We ran PET-MAD-S 1.6 (machine-learned potential) on TaSbO5 in I4mm and found that its atomic volume is 18.3 Å^3/atom. We ran Tersoff (force field) on GeSi5 in P3m1, No. 156 (+1% biaxial strain in the (0001) plane) and found that its strain energy per atom is 2.647 meV/atom and its mean in-plane normal stress in the tension-positive convention is 2.044 GPa. We ran PET-OMat-S (machine-learned potential) on TiMo3N4 in P-6m2, No. 187 (remark: without LO-TO splitting) and found that its highest Γ-point phonon frequency is 627 1/cm. When GeZr4O10 in I4/mmm, No. 139 (at 16 GPa) is calculated with rigid-ion Morse (force field), the atomic volume is 10.2 Å^3/atom. When In2GaAl3As6 in P3m1, No. 156 is calculated with PET-OMat-S (machine-learned potential), the stiffness matrix element C44 is 27.90 GPa, the Poisson's ratio (Voigt–Reuss–Hill average) is 0.265, the hardness (Vickers, empirical estimate) is 4.916 GPa, the longitudinal sound velocity v_l (polycrystalline) is 4.755 km/s, the speed of sound (shear waves, polycrystal) is 2.690 km/s and the elastic-constant Debye temperature T_D is 302.5 K. When NbW4MoC6 in P-6m2, No. 187 is calculated with revPBE, the average DOS within approximately ±0.4 eV of the Fermi level is 0.267 states/eV per atom. We ran r2SCAN on NaPbVO4 in Pnma, No. 62 and found that its largest on-site spin moment is 0.000 Bohr magnetons. When chalcopyrite AISe is calculated with LDA, the atomic volume is 27.0 Å^3/atom. Experiment gives it a volume of 27.27 Å³/atom (diffraction). When cubic SrTiO3 in Pm-3m (+1.6% uniaxial strain along [110]) is calculated with LDA, the atomic volume is 11.6 Å^3/atom. Measurements on unstrained SrTiO3 (Pm-3m) find a volume of 11.91 Å³/atom (diffraction). When BaSrHf2O6 in Fm-3m, No. 225 is calculated with PW91, the calculated electronic band gap is 3.59 eV. When half-Heusler ScPtSb in F-43m, No. 216 is calculated with PET-OMat-S (machine-learned potential), the atomic volume is 21.7 Å^3/atom. We ran PET-OMat-S (machine-learned potential) on IrNi2Cu2 in I4/mmm and found that its compression modulus is 193 GPa. When Cs2LiVO4 in Cmc21, No. 36 (+2% biaxial strain in the (001) plane, other dimensions held) is calculated with r2SCAN, the calculated electronic band gap is 4.48 eV. In the lab, Cs2LiVO4 (Cmc21) shows an optical gap of 3.7 eV (at an unstated temperature, by diffuse reflectance, on a polycrystalline sample). We ran LDA on CoNiPAs in Pmm2 (remark: doubtful: it includes the strain energy of another functional's geometry) and found that its formation energy from the elements is -0.40 eV atom⁻¹. We ran PBE on Cu3TaAs2I2 in Cc, No. 9 and found that its effective mass of electrons is 1.29 mₑ. We ran LDA on a 2D slab of ZrSnSe4 (-1.6% biaxial strain in its plane) and found that its average DOS within approximately ±0.2 eV of the Fermi level is 0.198 states/eV per atom, its strain energy per atom is 5.304 meV/atom and its mean in-plane 2D stress (positive = tensile) is -1.302 N/m.